First-principles data

We ran PET-OMat-S+D3(BJ) (machine-learned potential) on Kr (krypton) (P63/mmc) and found that its atomic volume is 52 Å³/atom.

When Nb3B2 (P4/mbm) is calculated with AM05, the atomic volume is 13 Å³/atom.

We ran r2SCAN+rVV10 on BiTeH (P-1) and found that its atomic volume is 29 Å³/atom.

Experimentally, GeO2 (P42/mnm) has a volume of 9.20 Å³/atom (diffraction). When GeO2 (C2221) is calculated with r2SCAN, the atomic volume is 16 Å³/atom.